crystal & symmetry & system & theory & remark & result & measured \\
\hline
MoSi2-type Ti2Zn & I4/mmm & - & HISS & - & mean atomic volume 16.0 A^3/atom & - \\
Sn2Sb2Te5 & Cm, monoclinic & - & PBEsol+D3(BJ) & - & formation energy -0.15 eV per atom & - \\
VPt4 & I4/m, tetragonal & - & LAK & - & computed bandgap energy 0.00 eV & - \\
HfPdPb & F-43m, cubic & - & OFR2 & - & formation energy -0.51 eV per atom & - \\
Y2PdGa & Amm2, orthorhombic & - & GGA-PBEsol & without LO-TO splitting & ω_max(Γ) 192 cm^-1 & - \\
Sc2H2FBr3 & P3m1, trigonal & - & r2SCAN+D3(BJ) & - & m_h* (harmonic average over directions) 1.428 m0 & - \\
SbNS2Cl6 & Immm & at 0.5 GPa & PBEsol+D3 & without LO-TO splitting & ω_max(Γ) 1517 cm^-1 & - \\
SnPt3Ge2 & P6/mmm, hexagonal & - & PET-OMat-S (machine-learned potential) & doubtful: it relaxed to a cell whose proportions differ from the given one's by over 8% & formation energy -0.27 eV per atom & - \\
B3NP2 & Imm2, orthorhombic & -1.5% uniaxial strain parallel to [010] & PET-MAD-S 1.6 (machine-learned potential) & - & E_strained − E_unstrained 3.644 meV/atom; uniaxial stress (tension positive) -7.997 GPa & - \\
BaSrAsI & R3m, rhombohedral & - & r²SCAN & without LO-TO splitting & ω_max(Γ) 148 cm^-1 & - \\
AgCuCo2O4 & P-6m2, hexagonal & - & optB86b-vdW & doubtful: it includes the strain energy of another functional's geometry & formation energy -1.03 eV per atom & - \\
Cs2Hg3Hf2S8 & P-1, triclinic & - & r2SCAN+rVV10 & - & conduction-band effective mass 0.53 m0 & - \\
RbPCl3F & P1, triclinic & - & r²SCAN & - & minimum optical phonon frequency ω_min at the Γ point (imaginary modes negative) 37.90 cm^-1; one-third of the trace of the high-frequency dielectric tensor 2.616; zero-frequency electronic refractive index (directional average) 1.617 & - \\
Sn5ZnS3Se3 & R3, rhombohedral & - & GGA-PBEsol & - & formation energy -0.29 eV per atom & - \\
KRhTe2 & R-3m, rhombohedral & - & SCAN & - & computed direct gap E_g,dir 0.967 eV & - \\
CsBiS2 & R3m, rhombohedral & - & GGA-PBEsol & - & minimum optical phonon frequency ω_min at the Γ point (imaginary modes negative) 43.59 cm^-1; one-third of the trace of the high-frequency dielectric tensor 7.900; zero-frequency electronic refractive index (directional average) 2.811 & - \\
InAl7N5AsP2 & Pm, monoclinic & - & SOGGA11 & - & mean atomic volume 14.4 A^3/atom & - \\
MgZn3O4 & P-43m, cubic & - & AM05 & - & mean atomic volume 11.9 A^3/atom & - \\
Ta4CuAgAl6 & C2/m & - & DFT-LDA & - & near-Fermi-level density of states (DOS, window half-width ≈ 0.4 eV) 0.432 states/eV per atom & - \\
Si3GeS4 & Cm, monoclinic & - & r2SCAN+D3(BJ) & doubtful: the gap is so narrow that the bands may be inverted & conduction-band effective mass 0.26 m0 & - \\
SrZrAg2Zn2 & P-3m1, trigonal & - & GGA-PBEsol & - & computed bandgap energy 0.00 eV & - \\
CsRbAgSb & P21/m, monoclinic & - & GGA-PBEsol & - & transverse sound velocity v_t of the polycrystalline aggregate 1.219 km s⁻¹; Debye temperature from elastic wave velocities 120.4 K & - \\
L12 Fe3Ga & Pm-3m, cubic & - & DFT-LDA & - & near-Fermi-level density of states (DOS, window half-width ≈ 0.2 eV) 0.472 states/eV per atom; ⟨v_F⟩ 2.923 10⁵ m/s; spin polarization near the Fermi level -28.23 %; highest spin moment of any atom 2.355 μ_B & Fe3Ga (Fm-3m): ordered moment 2.5 μB (for Fe) \\
Ba2In2O5 & P21/c, monoclinic & - & HSE & - & minimum optical phonon frequency ω_min at the Γ point (imaginary modes negative) -71.13 cm^-1 & - \\